Calculated properties

We ran DFT (r2SCAN) on Ga substituting for Cd in MgCd3Te4 [P-43m] (1 in 12) and found that its lattice constant a is 6.535 Å and its change in volume per atom is 0.054 %.
We ran DFT (PBEsol) on a magnesium-on-tungsten substitution in Ba₃W₂O₉ (barium tungsten oxide) [R3̄c, No. 167] (1 in 4) and found that its net spin moment of the cell is 4 μB and its largest spin moment on one atom is 0.674 μB.
When Pb₅SSe₂Te₂ [C2/m, No. 12] is calculated with DFT (r2SCAN), the lattice constant a is 7.686 Å, the lattice constant b is 4.443 Å and the lattice constant c is 18.29 Å.
When Se₂S [P2₁, No. 4] is calculated with r2SCAN+D3(BJ), the lattice constant a is 4.111 Å, the lattice constant b is 8.281 Å and the lattice constant c is 4.760 Å.
When a dilithium oxide(001) slab [P4₂/mnm, No. 136] (13.8 Å film) is calculated with hybrid DFT (HSE06), the computed smallest direct gap is 4.484 eV.
When the Pt-Ni-Sn compound PtNi₂Sn₄ [R3̄m, No. 166] is calculated with HISS, the density of states within about 0.2 eV of the Fermi level is 0.249 states/eV per atom.
When Mo₆S₇Br [P1, No. 1] (close pair) is calculated with hybrid DFT (HSE06) (remark: doubtful: it includes the strain energy of another functional's geometry), the interaction energy of the pair (negative for attraction) is 0.319 eV.
When a holmium vanadate(110) slab [I4₁/amd, No. 141] (10.0 Å film) is calculated with DFT (PBEsol), the computed band gap is 0.55 eV. In the lab, bulk HoVO4 (I41/amd) shows a band gap of 3.79 eV (optical absorption).
When the (11-20) surface of In3GaPAs3 [P3m1] (6.3 Å film) is calculated with r2SCAN+D4, the computed smallest direct gap is 1.278 eV.
When the (100) face of Sr-Au-Ag compound SrAu₂Ag₂ [I4/mmm, No. 139] (4.1 Å film) is calculated with vdW-DF3-opt2 (remark: doubtful: it includes the strain energy of another functional's geometry), the surface energy is 0.97 J/m2.
When the (101̄0) face of Ba₂Au₆Ge₃ (barium gold germanide) [P6̄2m, No. 189] (13.6 Å film) is calculated with hybrid DFT (HSE06), the work function is 3.13 eV.
When a neutral Te-on-Hg antisite (next to 4 S) in Cd3Hg2S4Te [Imm2] (30-atom cell) is calculated with DFT (PBEsol), the net spin moment of the cell is 1.996 μB and the largest spin moment on one atom is 0.610 μB.
When Zr2Ge [P-62m] is calculated with DFT (r2SCAN), the density of states within about 0.2 eV of the Fermi level is 0.557 states/eV per atom.
When a 2D sheet of uranium difluoride dioxide is calculated with hybrid DFT (HSE06), the electron affinity is 5.35 eV.
We ran HSE03 on the (110) face of Zr₃ZnO (zirconium zinc oxide) [Cmcm, No. 63] (9.7 Å film) and found that its computed band gap is 0.00 eV.
We ran HSE12 on a bismuth-on-lead substitution in Heusler ScPd₂Pb (25% Bi) and found that its density of states within about 0.4 eV of the Fermi level is 0.293 states/eV per atom.
We ran hybrid DFT (HSE06) on the Ca-Hf-Ir compound CaHfIr [P4/nmm, No. 129] and found that its density of states within about 0.2 eV of the Fermi level is 0.863 states/eV per atom.
When Ir substituting for Co in SrCoRuGe2 [I-4m2] (1 in 5) is calculated with DFT (PBEsol), the substitution energy is -0.64 eV.
When a silver-on-copper substitution in Pt-Cu-Al compound Pt₃CuAl₂ [P4/mmm, No. 123] (1 in 4) is calculated with DFT-LDA, the density of states within about 0.4 eV of the Fermi level is 0.311 states/eV per atom.
We ran DFT (PBEsol) on BaYAs (barium yttrium arsenide) [I4/mmm, No. 139] and found that its volume is 29.8 Å³/atom.
When the Sc-Hf-Zr-Ir compound Sc₃HfZr₂Ir₆ [Cmmm, No. 65] is calculated with DFT-LDA (remark: doubtful: it includes the strain energy of another functional's geometry), the energy of mixing from ScHfIr2 and ScZrIr2 in the P4/mmm structure is 1.928 meV/atom.
When a thin film exposing the (101) face of Cr-Al compound CrAl₄ (about 12 Å thick ({215} on the underlying tetragonal axes)) is calculated with hybrid DFT (HSE06), the computed band gap is 0.00 eV.
When Na4SiCN4 [C2/m] is calculated with DFT (PBEsol), the volume is 14.2 Å³/atom.
We ran vdW-DF3-opt2 on a neutral missing gold atom (next to 8 Au, 2 Hf and 4 Zr) in ordered Hf₀.₅Zr₀.₅Au [P4mm, No. 99] (32-atom cell, from the pure elements) (remark: doubtful: it includes the strain energy of another functional's geometry) and found that its formation energy is 2.15 eV.
When an iridium(IV) oxide(101) slab [P4₂/mnm, No. 136] (10.3 Å film) is calculated with DFT (PBEsol), the work function is 5.26 eV.
When neutral gold on the ytterbium site (4-fold site) in Yb-Au compound Yb₅Au₃ [I4/mcm, No. 140] (32-atom cell) is calculated with DFT (PBEsol) (remark: doubtful), the density of states within about 0.4 eV of the Fermi level is 6.306 states/eV per atom.
We ran DFT (r2SCAN) on Mn substituting for Nb (6-fold site) in Nb2V2C3 [R3m] (1 in 8) and found that its density of states within about 0.4 eV of the Fermi level is 0.525 states/eV per atom.
We ran PBE0 on neutral yttrium on the scandium site (site 2 of 2) in YSc₄N₅ (yttrium scandium nitride) [C2/m, No. 12] (30-atom cell) and found that its computed widest gap near the Fermi level is 1.653 eV and its computed gap between filled and empty levels is 1.653 eV.
When trihafnium tetranitride [Pnma, No. 62] is calculated with HISS+SOC, the computed band gap is 2.41 eV. As measured, Hf3N4 (cubic (c-Hf3N4), I-43d) has a band gap of 1.8 eV.
When a rhenium-on-tantalum substitution (site 1 of 2) in β-bismuth orthotantalate (1 in 4) is calculated with HSE12 (remark: doubtful: the cell isn't fully relaxed), the computed widest gap near the Fermi level is 1.735 eV, the computed gap between filled and empty levels is 1.735 eV, the net spin moment of the cell is 2 μB and the largest spin moment on one atom is 1.023 μB. In experiments on undoped BiTaO4 (P-1), the band gap is 3.06 eV (powder, UV-vis diffuse reflectance).
When In substituting for Mg (site 2 of 3) in Mg3Cd3Se2Te4 [P3m1] (1 in 9) is calculated with DFT (r2SCAN), the substitution energy is 2.30 eV.
We ran DFT (r2SCAN) on a thin film exposing the (001) face of Au-Sn compound AuSn₄ (about 10 Å thick) and found that its density of states within about 0.2 eV of the Fermi level is 0.418 states/eV per atom.